Computed values

According to r²SCAN, NbMo (P2/m) has a volume per atom of 16.7 A^3/atom.

At the r²SCAN level, Sr2NbWO6 (P4/m) (under 12 GPa pressure) shows an electronic density of states near the Fermi level (within about 0.2 eV) of 0.231 states/eV per atom.

At the MACE-MPA-0 (machine-learned potential) level, Pb2SnTiO6 (P4mm) (remark: without LO-TO splitting) shows a highest-frequency Γ mode without LO–TO splitting of 713 cm^-1.

At the HSE03 level, baddeleyite-type TiO2 (P21/c) (-1% biaxial strain in the (010) plane) shows a computed bandgap energy of 3.33 eV. As measured, unstrained TiO2 (phase not stated) has a band gap of 3.05 eV (above 800 K).

According to r²SCAN, Ge2Si (Imm2) (at 8 GPa) has a wavenumber of the lowest-lying optical phonon at the Brillouin zone centre (negative if imaginary) of 85.28 cm^-1.

According to r²SCAN, SrCaSn2O6 (P4/mmm) (keeping the SrPbSn2O6 lattice) (remark: doubtful) has a directional harmonic mean hole mass ⟨1/m_h*⟩⁻¹ of 1.062 m_e.

According to AM05, HfSi2 (hafnium disilicide) (Fddd) has an electronic density of states near the Fermi level (within about 0.2 eV) of 0.300 states/eV per atom, a polycrystalline shear modulus in the Voigt-Reuss-Hill approximation of 113.9 GPa, a Young's modulus E in the Hill approximation of 273.3 GPa, a polycrystalline Poisson's ratio ν (Hill average) of 0.200, a longitudinal wave velocity of the polycrystalline aggregate of 6.045 km/s and a transverse elastic wave velocity in the polycrystal of 3.701 km/s.

At the PBE level, Lu2CdS4 (Fd-3m) shows a volume per atom of 24.5 A^3/atom. Experimentally, it has a volume of 23.41 Å³/atom (diffraction).